Simulation summary

When wurtzite ZnS (space group P63mc) (-2% biaxial strain in the (11-20) plane) is calculated with GGA-PBEsol, the Poisson's ratio (Hill average) is 0.331, the longitudinal speed of sound in a polycrystal is 5.513 km/s, the transverse speed of sound in a polycrystal is 2.771 km/s and the elastic Debye temperature is 348.1 K. Measurements on unstrained ZnS (F-43m) find a transverse speed of sound of 2.78 km/s (from the shear modulus and density). Measurements on unstrained ZnS (P63mc) find a Poisson's ratio of 0.31 (single crystal). Measurements on unstrained ZnS (phase not stated) find a longitudinal speed of sound of 5.47 km/s and a Debye temperature of 315 K (calorimetric, limit T to 0 K). When ordered ScSe0.75S0.25 (space group Pm-3m, no. 221) is calculated with SCAN, the density of states within about 0.4 eV of the Fermi level is 0.533 states/eV per atom. We ran PBEsol+SOC on LaTe (space group Fm-3m, no. 225) (in the unit cell of InTe) and found that its density of states within about 0.2 eV of the Fermi level is 0.589 states/eV per atom and its mean Fermi velocity is 7.284 10⁵ m/s. We ran vdW-DF-cx on rutile SnO2 (space group P4_2/mnm, no. 136) (pressurized to 6 GPa) and found that its electron effective mass is 0.15 m_e. Experimentally, SnO2 (P42/mnm) at ambient pressure has an electron mass of 0.3 m_e (density-of-states). When marcasite-type RuAs2 (space group Pnnm, no. 58) (-1% (001) biaxial strain) is calculated with PBE0@PBE, the calculated band gap is 1.51 eV. Experiment gives unstrained RuAs2 (Pnnm) an optical gap of 0.8 eV (powder, 295 K, approximate, diffuse reflectance). When B1 PbTe is calculated with r2SCAN meta-GGA, the calculated band gap is 1.09 eV. Measurements on PbTe (Fm-3m) find a band gap of 0.31 eV (rock salt, 300 K). When InAl2PAs2 (space group P3m1, no. 156) (in the unit cell of GaAl2PAs2) is calculated with PBEsol+D3(BJ), the hole mass (harmonic mean over directions) is 0.230 m_e. We ran PET-OMat-S (machine-learned potential) on Ni3Sn-type Ti3In and found that its volume is 18.2 Å³/atom. When BAl2P2As (space group P3m1) is calculated with GGA-PBEsol, the formation energy is -0.27 eV/atom. When NbMo2CN2 (space group P-6m2) is calculated with GGA-PBEsol, the resistivity times mean free path, ρλ (in the basal plane) is 13.00 10⁻¹⁶ Ω m², the resistivity times mean free path, ρλ (along c) is 16.74 10⁻¹⁶ Ω m², the Poisson's ratio (Hill average) is 0.227, the longitudinal speed of sound in a polycrystal is 8.866 km/s, the transverse speed of sound in a polycrystal is 5.271 km/s and the elastic Debye temperature is 800.9 K. We ran HSE06@PBE on defect chalcopyrite ZnAl2Se4 and found that its calculated smallest direct gap is 3.222 eV. As measured, ZnAl2Se4 (I-4) has a band gap of 3.52 eV (13 K, optical energy gap). When W3Ta (space group P42/mmc) is calculated with MACE-MPA-0 (machine-learned potential) (remark: without LO-TO splitting), the highest zone-center phonon is 177 cm-1. We ran r2SCAN meta-GGA on MoGe (space group P-6m2, no. 187) and found that its density of states within about 0.2 eV of the Fermi level is 0.361 states/eV per atom and its mean Fermi velocity is 4.359 10⁵ m/s. When TiNbC2 (space group I4_1/amd, no. 141) is calculated with GGA-PBE, the density of states within about 0.2 eV of the Fermi level is 0.287 states/eV per atom. We ran PET-OMat-S (machine-learned potential) on dolomite CaMgC2O6 (-1% (0001) biaxial strain) and found that its mean lattice thermal conductivity at 300 K is 6.548 W/(m K), its lattice thermal conductivity across the c axis at 300 K is 6.939 W/(m K), its lattice thermal conductivity along the c axis at 300 K is 5.766 W/(m K) and its mean lattice thermal conductivity at 300 K with a single isotope of each element is 6.590 W/(m K). As measured, unstrained CaMgC2O6 (dolomite, R-3) has a thermal conductivity of 5.5 W/(m K), a thermal conductivity of 4.7 W/(m K) (single crystal, in the basal plane, 298 K) and a thermal conductivity of 4.3 W/(m K) (single crystal, along c, 298 K). We ran HSE06 hybrid DFT on rock-salt BaS (space group Fm-3m, no. 225) and found that its calculated band gap is 3.10 eV. In experiments on it, the band gap is 3.81 eV (NaCl type, single crystal, 2 K, indirect, X conduction band to Γ valence band). We ran GGA-PBEsol on Hf2Pd (space group I4/mmm, no. 139) (-1% (001) biaxial strain) and found that its lattice constant a is 3.226 Å, its lattice constant c is 10.78 Å, its density is 13.71 g/cm³, its mean distance to the nearest neighbour is 2.846 Å, its shortest distance from Pd to its first shell of neighbours is 2.846 Å and its longest distance from Pd to its first shell of neighbours is 2.846 Å. In the lab, unstrained Hf2Pd (I4/mmm) shows a = 3.251, c = 11.061 Å (X-ray powder diffraction). We ran PET-OMAD-S (machine-learned potential) on WVC (space group I-4m2) and found that its volume is 11.6 Å³/atom. We ran GGA-PBEsol on wurtzite ZnO (space group P63mc) (+1.2% biaxial strain in the (0001) plane) and found that its longitudinal speed of sound in a polycrystal is 5.838 km/s, its transverse speed of sound in a polycrystal is 2.670 km/s and its elastic Debye temperature is 392.1 K. Measurements on unstrained ZnO (P63mc) find a Debye temperature of 414 K (calorimetric, T→0 limit from published cryogenic heat capacities). Measurements on unstrained ZnO (hexagonal, point group 6mm, P63mc) find a longitudinal speed of sound of 6.4 km/s (single crystal, extensional mode). Measurements on unstrained ZnO (zincite, P63mc) find a transverse speed of sound of 2.95 km/s. We ran SevenNet-l3i5 (machine-learned potential) on ordered Ge0.5Si0.5C (space group R3m, no. 160) (-1.2% (11-20) biaxial strain) and found that its volume is 11.8 Å³/atom. We ran HSE06@PBE on K2Te (space group Fm-3m, no. 225) and found that its calculated smallest direct gap is 2.993 eV. We ran PET-MAD-S 1.6 (machine-learned potential) on IrO2 (space group P42/mnm) (at 4.5 GPa) and found that its volume is 10.5 Å³/atom. In the lab, IrO2 (P42/mnm) at ambient pressure shows a volume of 10.68 Å³/atom (diffraction). We ran GGA-PBEsol on cubic BAs (space group F-43m, no. 216) (+2.4% (110) biaxial strain) and found that its bulk modulus is 118 GPa. Measurements on unstrained BAs (zinc blende, F-43m) find a bulk modulus of 148 GPa. When La2O2Te (space group I4/mmm, no. 139) (+3% (001) biaxial strain) is calculated with GGA-PBEsol, the energy relative to the unstrained cell is 18.28 meV/atom and the mean in-plane stress, positive in tension is 4.432 GPa.